First-principles data

Q: What does PET-OMAD-S (machine-learned potential) give for monoclinic selenium (Se) (C2/m, monoclinic) (remark: doubtful: it includes the strain energy of another functional's geometry)?
A: The energy per atom referenced to the P3121 structure is 90.63 meV atom⁻¹.

Task: estimate the r2SCAN result for Co8SiGe3 (P-6m2).
Answer: electron spin polarization in an energy window around E_F -53.79 % and highest spin moment of any atom 1.801 μ_B

Q: What does PW91 give for tetragonal Ta2Ga3 (P4/m, tetragonal) (remark: doubtful: it includes the strain energy of another functional's geometry)?
A: The E_form is -0.1 eV per atom.

Q: What does PBE give for trigonal WSiC2 (P3m1, trigonal) (biaxially strained by +1.5% in the (0001) plane)?
A: The mean density of states in a window of roughly ±0.2 eV centred on E_F is 0.253 states/eV per atom, the mean Fermi velocity ⟨v_F⟩ is 4.712 10⁵ m/s, the energy relative to the unstrained structure is 7.433 meV atom⁻¹ and the mean in-plane normal stress in the tension-positive convention is 6.692 GPa.

Q: What does MACE-MPA-0 (machine-learned potential) give for monoclinic ordered PdNiGe0.5Si1.5 (Pm, monoclinic)?
A: The E_form is -0.5 eV per atom.

Task: estimate the PBE result for cubic PdCuNiSn (F-43m, cubic) (P = 7.5 GPa).
Answer: volume 14 Å^3/atom

Task: estimate the PET-MAD-S 1.6 (machine-learned potential) result for trigonal Pb2CdSe3 (P-3m1, trigonal).
Answer: Hill-averaged shear modulus G_H 20.34 GPa, modulus of elasticity (Hill average) 54.19 GPa, second-order elastic constant C11 76.79 GPa, second-order elastic constant C12 42.75 GPa, second-order elastic constant C13 41.75 GPa and second-order elastic constant C33 77.48 GPa

Task: estimate the AM05 result for monoclinic In6Se7 (P2_1/m, monoclinic) (remark: doubtful: it includes the strain energy of another functional's geometry).
Answer: E_form -0.5 eV per atom

Q: What does r2SCAN give for orthorhombic Ag5CuIn2 (Pmm2, orthorhombic)?
A: The mean density of states in a window of roughly ±0.2 eV centred on E_F is 0.307 states/eV per atom.

Task: estimate the PBE result for tetragonal Fe2Co3Ga (P4/mmm, tetragonal) (biaxially strained by +1.5% in the (100) plane).
Answer: mean density of states in a window of roughly ±0.2 eV centred on E_F 0.537 states/eV per atom, electron spin polarization in an energy window around E_F -36.26 % and highest spin moment of any atom 2.685 μ_B

Q: What does LDA give for monoclinic ordered W0.5Mo0.5S0.5Se1.5 (Cm, monoclinic)?
A: The calculated band gap is 0.7 eV.

Q: What does PBEsol give for orthorhombic KBiSn2O6 (Amm2, orthorhombic)?
A: The harmonic mean of the directional hole effective masses is 1.545 m₀.

Task: estimate the LAK result for a sheet of InS.
Answer: electron affinity (EA) 4.3 eV

Q: What does PET-OMat-S (machine-learned potential) give for rhombohedral Fe3Al3Se4O4 (R3m, rhombohedral) (remark: without LO-TO splitting)?
A: The highest Γ-point phonon frequency is 722 cm⁻¹.

Task: estimate the PBEsol result for rhombohedral Au4InSb (R3, rhombohedral).
Answer: E_form 0.0 eV per atom

Q: What does SevenNet-0 (machine-learned potential) give for tetragonal Hf2Si2PI (P4mm, tetragonal) (-2% [001] uniaxial strain) (remark: doubtful: it relaxed to a cell whose proportions differ from the given one's by over 8%)?
A: The volume is 20 Å^3/atom.

When RbH (Fm-3m) is measured, the bulk modulus is 10 GPa (powder, high-pressure X-ray diffraction).
Task: estimate the PBE result for rock-salt rubidium hydride (Fm-3m, cubic).
Answer: bulk modulus 12 GPa

Q: What does PET-MAD-S 1.6 (machine-learned potential) give for In2Ga2As3Sb (Pm)?
A: The lowest zone-center optical phonon frequency (negative if imaginary) is 46.78 cm⁻¹.

Q: What does PBE give for tetragonal VWN2Se2 (P4/mmm, tetragonal) (biaxially strained by -3% in the (001) plane)?
A: The highest spin moment of any atom is 0.498 μ_B.

Q: What does PBEsol give for tetragonal Ti2CN (P4/mmm, tetragonal)?
A: The length of lattice vector a is 3.003 Å, the c-axis lattice parameter is 4.251 Å, the density is 5.275 g cm⁻³, the mean NN distance is 2.123 Å, the smallest first-neighbour distance of nitrogen is 2.123 Å and the longest N bond length in the first coordination shell is 2.126 Å.

Experiment gives unstrained FeS (hexagonal) an ordered moment of 4 μB (for Fe, neutron diffraction).
Q: What does PBE give for rhombohedral iron(II) sulfide (FeS) (R-3m, rhombohedral) (in the unit cell of MnS)?
A: The mean density of states in a window of roughly ±0.4 eV centred on E_F is 1.220 states/eV per atom and the highest spin moment of any atom is 3.116 μ_B.

Task: estimate the CHGNet 0.3.0 (machine-learned potential) result for CaF2-type cobalt disilicide (biaxially strained by +1.2% in the (001) plane).
Answer: energy relative to the unstrained structure 1.308 meV atom⁻¹ and mean in-plane normal stress in the tension-positive convention 1.738 GPa

In experiments on MnRuAs (P-62m), the saturation moment per atom is 1.3 μB (Fe2P type).
Task: estimate the r2SCAN result for MnRuAs (P-62m).
Answer: magnetic moment 1.4 μB/atom

Q: What does PBEsol give for trigonal Sc2GaN3 (P3m1, trigonal) (in the unit cell of In2GaN3)?
A: The bulk modulus is 118 GPa.